Computed values

* BiGaPt6 in P4/mmm: PBE lattice parameter a 4.072 Å, c-axis length 8.051 Å
* GeSi2O6 in C2, Al substituting for Ge, 16.7% Al: PBE lattice parameter a 8.861 Å, b-axis lattice constant 5.010 Å, c-axis length 5.582 Å, avg. dopant–NN distance (4 neighbors) 1.757 Å, atomic volume change ΔΩ/Ω0 1.071 %
* SnSiC2 in P3m1, B substituting for Si (site 2 of 2), 12.5% B: PBE lattice parameter a 3.316 Å, c-axis length 11.01 Å, avg. dopant–NN distance (4 neighbors) 1.862 Å, atomic volume change ΔΩ/Ω0 -2.031 %
* CdI2-type magnesium bromide, under -0.5% of biaxial strain in the (0001) plane: PBE+D3(BJ) lattice parameter a 3.795 Å, c-axis length 6.300 Å; vs experimental value: unstrained MgBr2 (P-3m1): a = 3.81, c = 6.26 Å (powder X-ray diffraction)
* Ge3Si2Sn in P1, In dopant on a Sn site (InSn) (site 2 of 2), 1 in 4: PBEsol lattice parameter a 3.996 Å, b-axis lattice constant 7.091 Å, c-axis length 10.76 Å, avg. dopant–NN distance (4 neighbors) 2.558 Å, atomic volume change ΔΩ/Ω0 -0.455 %
* H2MgNi in P4/mmm, under +1% of biaxial strain in the (001) plane (on the ordered crystal's own axes): PBEsol lattice parameter a 3.285 Å, c-axis length 3.124 Å
* Cl3Cs2F3Tl2 in R3m: PBE lattice parameter a 7.453 Å, c-axis length 18.12 Å, density 4.789 g/cc, average nearest-neighbour interatomic distance 2.610 Å, average distance between Tl and its 3 nearest neighbours 2.452 Å
* B2 AlPd in Pm-3m: PBE lattice parameter a 3.078 Å, density 7.599 g/cc, average nearest-neighbour interatomic distance 2.665 Å, separation of the closest pair of atoms 2.665 Å; vs experimental value: a = 3.05 Å (CsCl type), density 7.812 g/cm³ (cubic, phase stable above 1128 K, X-ray)
* MgMn2Te3 in P-3m1, Cu dopant on a Mn site (CuMn) (next to 1 Mg, 1 Mn and 6 Te), 1 in 12: PBE lattice parameter a 4.158 Å, c-axis length 19.83 Å, avg. dopant–NN distance (8 neighbors) 2.960 Å, atomic volume change ΔΩ/Ω0 -0.935 %
* Au2CuSn3 in R-3c, In dopant on an Au site (InAu), 12.5% In: PBEsol lattice parameter a 7.520 Å, c-axis length 15.95 Å, avg. dopant–NN distance (8 neighbors) 2.893 Å, atomic volume change ΔΩ/Ω0 2.189 %
* ordered Hf0.5Zr0.5SiO4 in I-4m2, Al dopant on a Si site (AlSi) (site 2 of 2), 1 in 6: PBE lattice parameter a 6.657 Å, c-axis length 6.073 Å, avg. dopant–NN distance (4 neighbors) 1.742 Å, atomic volume change ΔΩ/Ω0 1.175 %
* AlCuPt2 in P4/mmm, In dopant on an Al site (InAl), 1 in 8: LDA lattice parameter a 3.926 Å, c-axis length 3.496 Å, avg. dopant–NN distance (12 neighbors) 2.727 Å, atomic volume change ΔΩ/Ω0 1.452 %
* alpha′-Ag3In, Cd dopant on an In site (CdIn), 1 in 8: PBEsol lattice parameter a 4.136 Å, avg. dopant–NN distance (12 neighbors) 2.919 Å, atomic volume change ΔΩ/Ω0 -0.139 %
* GeN2OSi in Cm, Ga dopant on a Si site (GaSi), 1 in 6: PBE lattice parameter a 5.729 Å, b-axis lattice constant 9.273 Å, c-axis length 5.087 Å, avg. dopant–NN distance (4 neighbors) 1.890 Å, atomic volume change ΔΩ/Ω0 3.267 %
* Mg2Mn3AlSe8 in R-3m, Ga substituting for Mg, 1 in 4: PBEsol lattice parameter a 7.529 Å, c-axis length 18.61 Å, avg. dopant–NN distance (4 neighbors) 2.475 Å, atomic volume change ΔΩ/Ω0 -0.584 %
* titanium dioxide (TiO2) in I4/mmm, Cl dopant on an O site (ClO) (2-fold site), 12.5% Cl: LDA lattice parameter a 8.953 Å, c-axis length 3.783 Å, avg. dopant–NN distance (2 neighbors) 2.335 Å, atomic volume change ΔΩ/Ω0 8.870 %
* ordered Ga0.5Al0.5As0.5Sb0.5 in Pm: PBEsol lattice parameter a 7.236 Å, b-axis lattice constant 4.179 Å, c-axis length 7.249 Å
* ordered YTa0.5Nb0.5O4 in C2, Ba dopant on an Y site (BaY) (site 1 of 2), 1 in 4: PBEsol lattice parameter a 7.117 Å, b-axis lattice constant 11.11 Å, c-axis length 5.102 Å, avg. dopant–NN distance (8 neighbors) 2.577 Å, atomic volume change ΔΩ/Ω0 5.879 %
* chalcopyrite copper gallium diselenide, Mg dopant on a Cu site (MgCu), 1 in 8: PBE lattice parameter a 5.735 Å, c-axis length 11.40 Å, avg. dopant–NN distance (4 neighbors) 2.587 Å, atomic volume change ΔΩ/Ω0 2.639 %
* sudovikovite (platinum diselenide), Cr dopant on a Pt site (CrPt), 1 in 9: rev-vdW-DF2 lattice parameter a 3.761 Å, c-axis length 5.068 Å, avg. dopant–NN distance (6 neighbors) 2.505 Å, atomic volume change ΔΩ/Ω0 0.340 %
* ordered Ga0.4Al0.6Sb in C2, Cd dopant on a Ga site (CdGa), 1 in 6: r2SCAN lattice parameter a 13.83 Å, b-axis lattice constant 6.173 Å, c-axis length 9.772 Å, avg. dopant–NN distance (4 neighbors) 2.777 Å, atomic volume change ΔΩ/Ω0 1.010 %
* magnesium silicon nitride (MgSiN2) in R3m: PBE+D3(BJ) lattice parameter a 3.070 Å, c-axis length 15.84 Å, density 3.097 g/cc, average nearest-neighbour interatomic distance 1.782 Å, average distance between Mg and its 4 nearest neighbours 2.000 Å; vs experimental value: MgSiN2 (Pna21): density 3140 kg/m³ (ceramic, 300 K)
* ordered Mg0.75Zn0.25O in P21/m: PBE lattice parameter a 5.224 Å, b-axis lattice constant 3.022 Å, c-axis length 10.02 Å
* GaN4Sc2Y in R3m: PBEsol lattice parameter a 3.214 Å, c-axis length 30.84 Å, density 5.500 g/cc, average nearest-neighbour interatomic distance 2.235 Å, average distance between Ga and its 6 nearest neighbours 2.191 Å
* ordered Sn0.5Ge0.25Si0.25O2 in Imm2: PBEsol lattice parameter a 6.437 Å, b-axis lattice constant 6.469 Å, c-axis length 5.999 Å, density 6.196 g/cc, average nearest-neighbour interatomic distance 1.861 Å, average distance between Sn and its 6 nearest neighbours 2.040 Å
* ordered Cd0.5Zn0.5Se in P-4m2: PBEsol lattice parameter a 4.125 Å, c-axis length 5.921 Å, density 5.534 g/cc, average nearest-neighbour interatomic distance 2.501 Å, average distance between Se and its 4 nearest neighbours 2.541 Å
* Ag3Sb in Pmmn, Pb substituting for Ag (site 1 of 2), 8.33% Pb: PBEsol lattice parameter a 4.725 Å, b-axis lattice constant 6.242 Å, c-axis length 5.366 Å, avg. dopant–NN distance (12 neighbors) 3.155 Å, atomic volume change ΔΩ/Ω0 6.196 %
* BaMo6S8 in R-3, Bi dopant on a Mo site (BiMo), 16.7% Bi: r2SCAN lattice parameter a 9.495 Å, c-axis length 12.62 Å, avg. dopant–NN distance (9 neighbors) 3.200 Å, atomic volume change ΔΩ/Ω0 12.24 %
* AuLi3S2 in Ibam: PBEsol lattice parameter a 5.747 Å, b-axis lattice constant 11.23 Å, c-axis length 6.285 Å, density 4.614 g/cc, average nearest-neighbour interatomic distance 2.408 Å, separation of the closest pair of atoms 2.328 Å; vs experimental value: a = 5.769, b = 11.287, c = 6.281 Å (153 K, diffraction, on the paper's own axes)
* CdMn2Si in P4/mmm, In dopant on a Si site (InSi), 12.5% In: PBEsol lattice parameter a 2.770 Å, c-axis length 7.183 Å, avg. dopant–NN distance (12 neighbors) 2.677 Å, atomic volume change ΔΩ/Ω0 2.985 %
* SC16 gallium arsenide in Pa-3, Te dopant on an As site (TeAs), 12.5% Te: LDA lattice parameter a 6.987 Å, avg. dopant–NN distance (4 neighbors) 2.701 Å, atomic volume change ΔΩ/Ω0 4.317 %
* diamond cubic Si in Fd-3m, P substituting for Si, 1 in 32: PBE lattice parameter a 5.453 Å, avg. dopant–NN distance (4 neighbors) 2.350 Å, atomic volume change ΔΩ/Ω0 -0.860 %